Simulation summary

We ran r2SCAN meta-GGA on CsSr2I5 in Cmcm (temperature: 300) and found that its max. principal κ_L (300 K, BTE, r2SCAN) is 0.53 W/m-K, its isotropic average of the lattice thermal conductivity tensor at 300 K without isotopic disorder (phonon Boltzmann equation, r2SCAN meta-GGA) is 0.34 W/m-K, its r2SCAN BTE 4ph share of heat-carrying phonon scattering at T = 300 K is 21.1 %, its phonon mean-free-path at a normalised accumulated thermal conductivity of 0.5 at 300 K (Peierls–Boltzmann equation, r²SCAN) is 5.1 nm, its lattice contribution to the thermal conductivity along a at 300 K (Boltzmann transport, r2SCAN functional) is 0.53 W/m-K and its κ_ph(300 K) parallel to b from the Peierls–Boltzmann equation at the r²SCAN level is 0.18 W/m-K.

We ran r²SCAN+rVV10 on PtGeIrAsS2 in Pca21 and found that its max. principal κ_L (300 K, BTE, r2SCAN) is 29.58 W/m-K.

Measurements on NbO2 (I41/a) find a thermal conductivity of 3 W/(m K) (film, 68 nm, in the basal plane, 295 K, time-domain thermoreflectance). When NbO2 in P21/c (temperature: 300) is calculated with r2SCAN meta-GGA, the max. principal κ_L (300 K, BTE, r2SCAN) is 11.18 W/m-K, the isotropic average of the lattice thermal conductivity tensor at 300 K without isotopic disorder (phonon Boltzmann equation, r2SCAN meta-GGA) is 9.19 W/m-K, the r2SCAN BTE 4ph share of heat-carrying phonon scattering at T = 300 K is 3.4 %, the phonon mean-free-path at a normalised accumulated thermal conductivity of 0.5 at 300 K (Peierls–Boltzmann equation, r²SCAN) is 26.4 nm, the lattice contribution to the thermal conductivity along a at 300 K (Boltzmann transport, r2SCAN functional) is 11.17 W/m-K and the κ_ph(300 K) parallel to b from the Peierls–Boltzmann equation at the r²SCAN level is 7.94 W/m-K.

When ZnGa2GeAs4 in I-42m (temperature: 300) is calculated with r²SCAN+rVV10, the max. principal κ_L (300 K, BTE, r2SCAN) is 27.13 W/m-K, the isotropic average of the lattice thermal conductivity tensor at 300 K without isotopic disorder (phonon Boltzmann equation, r2SCAN meta-GGA) is 27.81 W/m-K, the r2SCAN BTE 4ph share of heat-carrying phonon scattering at T = 300 K is 9.4 %, the phonon mean-free-path at a normalised accumulated thermal conductivity of 0.5 at 300 K (Peierls–Boltzmann equation, r²SCAN) is 240.1 nm, the lattice contribution to the thermal conductivity along a at 300 K (Boltzmann transport, r2SCAN functional) is 27.04 W/m-K and the κ_ph(300 K) parallel to b from the Peierls–Boltzmann equation at the r²SCAN level is 27.04 W/m-K.

When LaCuO2 in P63/mmc (temperature: 300) is calculated with r2SCAN meta-GGA, the max. principal κ_L (300 K, BTE, r2SCAN) is 15.44 W/m-K, the isotropic average of the lattice thermal conductivity tensor at 300 K without isotopic disorder (phonon Boltzmann equation, r2SCAN meta-GGA) is 13.68 W/m-K, the r2SCAN BTE 4ph share of heat-carrying phonon scattering at T = 300 K is 14.6 %, the phonon mean-free-path at a normalised accumulated thermal conductivity of 0.5 at 300 K (Peierls–Boltzmann equation, r²SCAN) is 121.6 nm, the lattice contribution to the thermal conductivity along a at 300 K (Boltzmann transport, r2SCAN functional) is 12.73 W/m-K and the κ_ph(300 K) parallel to b from the Peierls–Boltzmann equation at the r²SCAN level is 12.73 W/m-K.

When RhAsSe in P213 (temperature: 300) is calculated with r2SCAN meta-GGA, the max. principal κ_L (300 K, BTE, r2SCAN) is 26.61 W/m-K, the isotropic average of the lattice thermal conductivity tensor at 300 K without isotopic disorder (phonon Boltzmann equation, r2SCAN meta-GGA) is 28.65 W/m-K, the r2SCAN BTE 4ph share of heat-carrying phonon scattering at T = 300 K is 4.6 %, the phonon mean-free-path at a normalised accumulated thermal conductivity of 0.5 at 300 K (Peierls–Boltzmann equation, r²SCAN) is 67.6 nm, the lattice contribution to the thermal conductivity along a at 300 K (Boltzmann transport, r2SCAN functional) is 26.61 W/m-K and the κ_ph(300 K) parallel to b from the Peierls–Boltzmann equation at the r²SCAN level is 26.61 W/m-K.

When GaAl4As5 in P3m1 (temperature: 300) is calculated with r²SCAN+rVV10, the max. principal κ_L (300 K, BTE, r2SCAN) is 53.97 W/m-K, the isotropic average of the lattice thermal conductivity tensor at 300 K without isotopic disorder (phonon Boltzmann equation, r2SCAN meta-GGA) is 46.19 W/m-K, the r2SCAN BTE 4ph share of heat-carrying phonon scattering at T = 300 K is 12.1 %, the phonon mean-free-path at a normalised accumulated thermal conductivity of 0.5 at 300 K (Peierls–Boltzmann equation, r²SCAN) is 193.2 nm, the lattice contribution to the thermal conductivity along a at 300 K (Boltzmann transport, r2SCAN functional) is 53.97 W/m-K and the κ_ph(300 K) parallel to b from the Peierls–Boltzmann equation at the r²SCAN level is 53.97 W/m-K.

We ran r2SCAN meta-GGA on CsBaSb in P-62m and found that its max. principal κ_L (300 K, BTE, r2SCAN) is 0.67 W/m-K.